Calculated properties

Compound	Space group	System	Functional	Remark	Result	observed
Mg2PCl	R3m	sulfur substitutional on chlorine, 1 in every 7, with +1.2% equibiaxial strain parallel to (0001) in the ordered crystal's frame	DFT-PBE	-	substitutional energy 0.25 eV	-
TiMgB4	P6/mmm	(11-20) surface, slab thickness = 9.0 Å	DFT (LDA)	-	work function Φ 4.69 eV	-
B20 CoSi	P213	Zn substituting for Si, 1 in 16	DFT-PBE	doubtful: the moment doesn't fit the electron count, so bands are partly filled on this k-mesh	total magnetic moment per cell 0.517 μB; largest single-site spin moment (m_max) 0.051 μB	-
AlInPt	I-4m2	neutral antisite platinum on the indium sublattice, +3.6% biaxial strain in the (001) plane, 24-atom supercell	DFT-PBEsol	-	mean radial shift ⟨Δr⟩ of the defect's first neighbours (negative if inward) -0.065 Å; max. displacement of host atoms 0.139 Å	-
ReHfS2Te2	Imm2	(110) surface, slab thickness = 10.5 Å	DFT-PBE	-	CBM depth below vacuum 4.42 eV	-
TiZrHf2Cl12	P-31m	-	DFT (LDA)	-	formation enthalpy -1.94 eV per atom	-
MgInAlO4	R3m	neutral O vacancy (next to 3 Al), 28-atom cell	DFT-PBEsol	-	mean radial shift ⟨Δr⟩ of the defect's first neighbours (negative if inward) -0.013 Å; max. displacement of host atoms 0.067 Å	-
In5AlP6	Pm	neutral P vacancy (site 6 of 6), 24-atom cell	DFT-PBE	-	mean radial shift ⟨Δr⟩ of the defect's first neighbours (negative if inward) -0.113 Å; max. displacement of host atoms 0.513 Å	-
NbMo2	Fmmm	(100) surface, 6.3 Å film	PET-OMAD-S (machine-learned potential)	-	surface energy σ 3.30 J m-2	-
CdZnCl4	C2/m	sheet, 2 layers	DFT (LDA)	-	ionisation energy 8.09 eV	-
C54 titanium disilicide	-	manganese substitutional on titanium, 1-in-12 replacement	DFT-PBEsol	doubtful: it includes the strain energy of another functional's geometry	substitutional energy 1.02 eV	-
MnSbSe3	-	atomically thin sheet	DFT-PBE	not the ground state	nearest-neighbor distance averaged over all atoms 2.566 Å; thickness excluding van der Waals radii 2.962 Å; lattice constant a 6.732 Å; average bond length from Sb to its 4 closest atoms 2.818 Å	-
CoHfSi	F-43m	(110) surface, slab thickness = 8.2 Å	DFT-PBE	-	N(E) within ~0.2 eV of EF 0.767 states/eV per atom; largest single-site spin moment (m_max) 0.001 μB	-
PdPtGe2	P21/m	-	DFT (LDA)	-	calculated energy band gap 0.00 eV	-
indium monosulfide	Pnnm	(010) surface, slab thickness = 21.4 Å	MACE-MPA-0 (machine-learned potential)	-	surface energy σ 0.64 J m-2	-
Ta	Im-3m	-	DFT (LDA)	-	V/N 17.2 Å3/atom	volume 18.06 Å³/atom (diffraction)
NiCoTiSi6	Cm	manganese substitutional on nickel, 1-in-4 replacement	SevenNet-l3i5 (machine-learned potential)	-	substitutional energy 0.19 eV	-
hcp In	P63/mmc	(0001) surface, 15.8 Å film	DFT (LDA)	doubtful: it includes the strain energy of another functional's geometry	surface energy σ 0.50 J m-2	In (I4/mmm): mean surface energy 0.6 J/m²
In2ScYN4	R-3m	-	DFT-PBEsol	-	θD from the mean sound velocity 533.1 K	-
Zn2Hg3Se2Te3	R3m	(11-20) surface, slab thickness = 6.7 Å	MACE-MPA-0 (machine-learned potential)	-	surface energy σ 0.11 J m-2	-
Zn2SSe	P3m1	under -3% of biaxial strain in the (0001) plane	hybrid DFT (HSE06)	-	calculated largest gap near EF 2.575 eV; calculated E_LUMO − E_HOMO 2.575 eV	-
CoAl3	R-3m	-	DFT (r2SCAN)	-	net magnetic moment μ 0.21 μB per atom	-
GaInSTe	Pmn21	(100) surface, slab thickness = 8.2 Å	DFT (LDA)	doubtful: it includes the strain energy of another functional's geometry	surface energy σ 0.32 J m-2	-
pilsenite (Bi4Te3)	-	(11-20) surface, slab thickness = 11.1 Å	PBE+D3(BJ)	-	calculated energy band gap 0.00 eV	-
PtSn2VS8	P2	-	PBE+D3(BJ)	-	spin polarization P close to the Fermi level 64.58 %; largest single-site spin moment (m_max) 1.143 μB	-
Sc2SeTe2	P-6m2	neutral Se-on-Te antisite, 35-atom cell, from the pure elements	MACE-MPA-0 (machine-learned potential)	-	E_form -0.37 eV	-
Ba4SO3	Pm-3m	-	DFT-PBEsol	-	maximum zone-centre vibrational frequency of the computational cell 265.1 1/cm	-
NiIrGe2	P21/m	(010) surface, slab thickness = 7.2 Å	DFT-PBEsol	-	work function Φ 4.76 eV	-
4H-SiC	P63mc	P substituting for C (site 2 of 2), 1 in 16	DFT-PBE	doubtful: it includes the strain energy of another functional's geometry	substitutional energy 2.79 eV	-
Sn2GeSi	Pmm2	-	DFT-PBEsol	-	N(E) within ~0.4 eV of EF 0.112 states/eV per atom; G_Hill 31.84 GPa; Hill Young's modulus EH 80.30 GPa	-
lithium niobite (LiNbO2)	-	-	DFT-PBE	-	lattice constant a 2.920 Å; lattice parameter c 10.53 Å; crystal density 5.631 g/cm³; nearest-neighbor distance averaged over all atoms 2.135 Å; shortest interatomic distance 2.131 Å	a = 2.9, c = 10.46 Å (experimental value quoted from earlier work)
Ge7Si	P3m1	Sb substituting for Si (site 2 of 2), 1 in 6	DFT-PBEsol	-	substitutional energy 0.65 eV	-